Computed values

1. B2 MnPd (space group Pm-3m): PBE (remark: not the ground state) net magnetization 2.20 μB per atom
2. rhombohedral LiBiS3 (space group R-3c): PBE (remark: without LO-TO splitting) maximum zone-center phonon frequency (no LO-TO splitting) 379 cm-1
3. MoSnS2Se2 (space group P3m1): LAK (remark: doubtful: it includes the strain energy of another functional's geometry) formation enthalpy -0.37 eV per atom
4. rock-salt vanadium monoxide: PBEsol volume per atom 9.2 Å^3/atom; vs measured: volume = 8.74 Å³/atom (diffraction)
5. orthorhombic NbMo3Se8 (space group Pmm2), -2.25% biaxial strain in the (001) plane, other dimensions held: r2SCAN+D3(BJ) strain-induced change in total energy 9.879 meV per atom, direction-averaged in-plane stress σip (positive for tension) -3.404 GPa
6. zinc-blende InP (space group F-43m), +1% biaxial strain in the (001) plane: rev-vdW-DF2 calculated smallest direct gap 0.291 eV; vs measured: unstrained InP (sphalerite, F-43m): band gap = 1.35 eV (at Γ)
7. Au2CuSn3 (space group R-3c), at 4.5 GPa: WC (remark: doubtful: the average over energy may be far from the value at the Fermi level itself, and can even change the other way) average DOS within approximately ±0.4 eV of the Fermi level 0.333 states/eV per atom
8. BiTaTe4 (space group P-6m2), -0.75% uniaxial strain along [11-20]: rev-vdW-DF2 calculated bandgap 0.00 eV
9. HfSnW2N4O4 (space group Cm): PET-OMat-S (machine-learned potential) bulk modulus K 190 GPa
10. monoclinic Pb2Hg2Se3Te (space group Pm): MACE-MPA-0 (machine-learned potential) (remark: without LO-TO splitting) maximum zone-center phonon frequency (no LO-TO splitting) 160 cm-1
11. YCI, nanosheet, +4.5% uniaxial strain in its plane, at right angles to a shortest lattice vector: revPBE average DOS within approximately ±0.2 eV of the Fermi level 0.317 states/eV per atom
12. rutile vanadium dioxide: PBE (remark: doubtful: it includes the strain energy of another functional's geometry) formation enthalpy -2.36 eV per atom; vs measured: formation enthalpy = -713 kJ/mol (tetragonal)
13. ZrSn3S8, nanosheet, +2.4% biaxial strain in its plane: PBEsol E_vac − E_CBM 6.00 eV
14. orthorhombic W2CoAg (space group Pmmm): PBE calculated bandgap 0.00 eV
15. monoclinic zirconium dioxide, -1.5% uniaxial strain along [010]: PBEsol (remark: doubtful) direction-averaged hole mass mh (harmonic mean) 2.461 m0
16. PtPd3Si4 (space group Pm): AM05 average DOS within approximately ±0.2 eV of the Fermi level 0.247 states/eV per atom
17. tetragonal nickel(II) fluoride (space group P42/mnm), on the lattice of VF2: HSE06 calculated bandgap 5.54 eV; vs measured: unstrained NiF2 (P42/mnm): band gap = 9.0 eV
18. trigonal CdZnSSe (space group P3m1): PBEsol direction-averaged hole mass mh (harmonic mean) 0.242 m0, Hill-averaged shear modulus GH 21.02 GPa, aggregate Young's modulus Y (VRH) 56.49 GPa, C11 84.69 GPa, C12 45.79 GPa
19. famatinite-type Ga0.75Al0.25As, +1.5% biaxial strain in the (100) plane: r2SCAN volume per atom 23.2 Å^3/atom
20. SrLaAlO4 (space group I4mm): PBEsol (remark: without LO-TO splitting) maximum zone-center phonon frequency (no LO-TO splitting) 672 cm-1
21. monoclinic ordered FeGa1.5Al1.5 (space group P2/m), +1% biaxial strain in the (001) plane: PBE strain-induced change in total energy 1.898 meV per atom, direction-averaged in-plane stress σip (positive for tension) 1.926 GPa
22. monoclinic TaNbN (space group Cm), +1.5% biaxial strain in the (001) plane: PBEsol length of lattice vector a 5.339 Å, unit cell dimension b 9.249 Å, c 4.868 Å, crystallographic density Dx 11.93 g cm⁻³, average nearest-neighbor distance 2.150 Å, shortest center-to-vertex distance in the Nb coordination polyhedron 2.156 Å
23. monoclinic ZrTaSi2 (space group Pm): PBE (remark: doubtful: it includes the strain energy of another functional's geometry) formation enthalpy -0.66 eV per atom
24. hexagonal Pd2IrNiGe2 (space group P-6m2): revPBE average DOS within approximately ±0.2 eV of the Fermi level 0.488 states/eV per atom